DFT results

At the PET-MAD-S 1.6 (machine-learned potential) level, Ge₂Si₃ (space group C2/m, monoclinic) (under biaxial strain of -1% in the (001) plane) shows an E_strained − E_unstrained of 1.984 meV per atom and a mean in-plane stress σ_∥ (positive = tensile) of -1.559 GPa.
According to DFT-PBE, half-Heusler yttrium palladium bismuthide (space group F-43m, cubic) (uniaxial strain ∥ [110]: +3%) has a volume of 26 A^3/atom.
At the DFT-PBEsol level, HfZrVN3 (space group Imm2) (+1% biaxial strain in the (001) plane) shows a distance from N to its farthest first-shell neighbor of 2.271 Å and an out-of-plane strain ε_⊥ for the (001) orientation of -0.728 %.
At the DFT (LDA) level, ScSnGeSbSe₅ (space group P3m1, trigonal) shows a calculated minimum vertical band gap of 0.701 eV.
According to DFT-PBE, Hf2CrN3 (space group P-3m1) (+1.5% biaxial strain in the (0001) plane) (remark: doubtful) has a length of lattice vector c of 7.339 Å and a shortest bond length from Hf to its first coordination sphere of 2.235 Å.
According to HSE06@PBE, a free-standing 2D crystal of Ga₄Te₂SeS (+2% uniaxial strain along the shortest lattice vector, other dimensions fixed) (remark: doubtful) has an ionisation energy of 6.0 eV.
According to HSE06@PBE, PbSnAs2 (space group R3m) (-0.8% biaxial strain in the (0001) plane) (remark: doubtful: the step to a band edge, which was taken from another method's bands, may not hold here) has a calculated bandgap of 0.7 eV.
At the HSE06@PBE level, Cd₃MgSe₃Te (space group P3m1, trigonal) (uniaxial strain ∥ [11-20]: +0.5%) shows a calculated minimum vertical band gap of 1.433 eV.
According to DFT-PBEsol, GaAlN2 (space group Cm) (-2% biaxial strain in the (100) plane) has a volume of 11 A^3/atom.
At the optB88-vdW level, Sr2TiNbO6 (space group P4/mmm) shows a volume of 13 A^3/atom.
Measurements on ZrO2 (P42/nmc) find a highest zone-centre phonon of 648 cm⁻¹ (tetragonal, powder, Raman spectroscopy). At the DFT (LDA) level, t-zirconium dioxide (remark: without LO-TO splitting) shows a highest optical phonon frequency at Γ of 662 1/cm.
At the rev-vdW-DF2 level, ZnSnO₂ (space group P4/nmm, tetragonal) shows a hole effective mass (harmonic mean over directions) of 0.682 m_e.
According to PET-OMat-S (machine-learned potential), Sr₂MnVO₆ (space group P4/mmm, tetragonal) has a lowest zone-center optical phonon frequency (negative if imaginary) of -292.4 1/cm.
As measured, KO3Cl (P21/m) has a volume of 17.05 Å³/atom (diffraction). According to SevenNet-l3i5 (machine-learned potential), monoclinic KO₃Cl has a volume of 19 A^3/atom.
At the mBJ level, Sr2InNbO6 (space group Fm-3m) shows a calculated minimum vertical band gap of 4.520 eV.
According to DFT-PBEsol, triiron nitride (Fe₃N) (space group P6₃22, hexagonal) (remark: doubtful) has a formation enthalpy of -0.2 eV atom⁻¹.